calcium zinc oxysulfide (CaZnOS) [P63mc, #186] by HSE06 hybrid DFT => computed direct gap E_g^dir 4.11 eV; vs measured: band gap 4.27 eV (powder, diffuse reflectance)